Calculated properties

| Compound | Symmetry | System | experiment | Method | Volume per atom [A^3/atom] |
|---|---|---|---|---|---|
| HfZrTiN3 | P3m1, No. 156 | - | - | GGA-PBEsol | 10.8 |
| rhombohedral perovskite BiAlO3 | - | (0001)-plane biaxial strain: -2.25% | - | GGA-PBEsol | 10.6 |
| CuO | P42/mmc, No. 131 | [001] axis strained uniaxially by +0.75% | unstrained CuO (C2/c): volume = 10.13 Å³/atom (diffraction) | GGA-PBE | 11.3 |
| Sr2ZrSnO6 | P4/m, No. 83 | - | - | PET-OMat-S (machine-learned potential) | 14.0 |
| MoSiC2 | P63mc, No. 186 | (0001)-plane biaxial strain: -1% | - | SevenNet-l3i5 (machine-learned potential) | 11.4 |
| In3GaO6 | R3, No. 146 | (0001)-plane biaxial strain: +2% | - | MACE-MPA-0 (machine-learned potential) | 12.6 |
| rock-salt HgS | Fm-3m, No. 225 | under 8 GPa pressure | HgS (F-43m) at ambient pressure: volume = 25.05 Å³/atom (diffraction) | PET-OMat-S (machine-learned potential) | 19.7 |
| TiMoGeSi3 | C2 | -2.25% biaxial strain in the (001) plane | - | GGA-PBEsol | 13.5 |